| Crystal | Symmetry | System | experimental value | Functional | Remark | Result |
|---|---|---|---|---|---|---|
| Al4P2AsSb | Pmm2 | -3% biaxial strain in the (010) plane, other dimensions held | - | PET-OMat-S (machine-learned potential) | without LO-TO splitting | highest zone-center phonon 428 cm⁻¹ |
| α-Ge3N4 | - | - | a = 8.196, c = 5.93 Å (α), density = 5.25 g/cm³ (α) | DFT (LDA) | - | lattice constant a 8.165 Å; lattice constant c 5.903 Å; density 5.338 g/cm³; mean distance to the nearest neighbour 1.821 Å; shortest distance from N to its first shell of neighbours 1.814 Å; longest distance from N to its first shell of neighbours 1.838 Å |
| Sn2S3Se | P2/m | - | - | PET-OMAD-S+D3(BJ) (machine-learned potential) | - | volume 21.7 Å³ per atom |
| W2Mo2S3Te5 | Pm | uniaxial strain ∥ [100]: +0.75% | - | HSE06@PBE | - | calculated smallest direct gap 1.312 eV |
| LiOH | P4/nmm | - | volume = 9.08 Å³/atom (diffraction) | r2SCAN+D4 | - | volume 8.4 Å³ per atom |
| Ce3ZrO8 | C2/m | +1.5% (100) biaxial strain | - | DFT-HSE06 | - | calculated smallest direct gap 3.685 eV |
| ZrTaW4N6 | P3m1 | +1% (0001) biaxial strain | - | DFT-PBE | - | calculated band gap 0.00 eV |
| HfPtS2Se2 | P3m1 | +2% uniaxial strain along [1-100] | - | GLLB-SC | - | hole mass (harmonic mean over directions) 1.263 m_e |
| wurtzite SiGe | P63mc | - | - | DFT (LDA) | - | elastic constant C13 32.13 GPa; elastic constant C33 198.8 GPa; elastic constant C44 46.03 GPa; Poisson's ratio (Hill average) 0.223; Vickers hardness (empirical estimate) 8.822 GPa; longitudinal speed of sound in a polycrystal 6.400 km/s |
| GeSi5N8 | Pm | +1% (010) biaxial strain | - | PET-OMat-S (machine-learned potential) | - | volume 11.1 Å³ per atom |
| NbTiAlC | P3m1 | - | - | PET-OMAD-S (machine-learned potential) | - | transverse speed of sound in a polycrystal 4.448 km/s; elastic Debye temperature 607.9 K |
| TaNbSi2 | R-3m | - | - | DFT-r2SCAN | - | volume 16.9 Å³ per atom |
| NbCl5 | I4/m | - | NbCl5 (C2/m): band gap = 2.7 eV | DFT-PBE | - | calculated smallest direct gap 1.679 eV |
| AgCu2Al3 | Fmm2 | - | - | DFT-PBEsol | - | volume 14.7 Å³ per atom |
| HfWO5 | I4mm | - | - | LAK | - | electron effective mass 0.51 electron masses |
| Ca2SrP2O8 | R-3m | +3.6% uniaxial deformation along [0001], cell otherwise fixed | - | PET-OMAD-S (machine-learned potential) | - | energy relative to the unstrained cell 9.016 meV/atom; uniaxial stress, positive in tension 6.344 GPa |